Calculated properties

formula & space group & case & method & remark & result & expt. \\
\hline
Zr3As4 & I-43d & - & LDA & - & cell volume per atom 18 Å^3/atom & - \\
21R-SiC & R3m & at 6 GPa & PBEsol & - & electron effective mass 0.50 mₑ & SiC (alpha, wurtzite, P63mc) at ambient pressure: electron mass 0.6 m_e (300 K) \\
C$_{2}$N$_{2}$S$_{2}$Zn & C2/c & - & r2SCAN & - & cell volume per atom 18 Å^3/atom & - \\
CdLa$_{2}$O$_{6}$Pt & R-3 & -1.2% [1-100] uniaxial strain & GW (G0W0 from r2SCAN) & - & calculated E$_{g}$ 3.4 eV & - \\
orthorhombic tantalum(V) nitride & - & -1.5% [001] uniaxial strain & HSE12s & - & calculated E$_{g}$ 2.3 eV & - \\
W$_{2}$V$_{2}$S$_{5}$Te$_{3}$ & P3m1 & - & HSE06+D3(BJ) & - & calculated E$_{g}$ 0.0 eV & - \\
CCr$_{2}$Ni$_{2}$ & R-3m & at the lattice parameters of Cr$_{2}$Rh$_{2}$C & r2SCAN & - & net spin moment 0.9 μB/atom & - \\
Zn4P & Pm-3m & - & PBEsol & - & formation energy from the elements 0.5 eV per atom & - \\
TiCo4Ge6 & I-42m & - & PET-OMat-S (machine-learned potential) & - & lowest zone-center optical phonon frequency (negative if imaginary) 59.58 cm⁻¹ & - \\
Au$_{3}$NbSeTe$_{3}$ & R3m & - & PBEsol & without LO-TO splitting & highest-frequency Γ mode without LO–TO splitting 269 cm⁻¹ & - \\
AlPRb & C2/m & -0.8% [010] uniaxial strain & HSE06 & - & calculated E$_{g}$ 1.3 eV & - \\
nickel & Fm-3m & biaxially strained by +1% in the (110) plane & ADP (force field) & - & cell volume per atom 11 Å^3/atom & unstrained Ni (Fm-3m): volume 10.94 Å³/atom (293 K, diffraction) \\
KHBr2 & R-3m & - & AM05 & - & hole effective mass m$_{h}$* harmonically averaged over directions 1.636 mₑ; isotropic shear modulus μ (Hill approximation) 1.63 GPa; isotropic Young's modulus in the Voigt–Reuss–Hill (VRH) scheme 4.58 GPa; elastic tensor component C$_{11}$ 9.75 GPa; elastic tensor component C$_{12}$ 6.05 GPa & - \\
Rh5Al3 & Cmmm & +2% biaxial strain in the (010) plane, other dimensions held & HSE06 & - & calculated E$_{g}$ 0.0 eV & - \\
ordered GeSe$_{0.5}$Te$_{0.5}$ & - & 2D sheet, uniaxial strain of -1.5% parallel to the shortest primitive vector & PBEsol & doubtful & EA 3.6 eV & - \\
HgPb$_{3}$SSe$_{3}$ & Pm & - & HSE06 & - & formation energy from the elements -0.4 eV per atom & - \\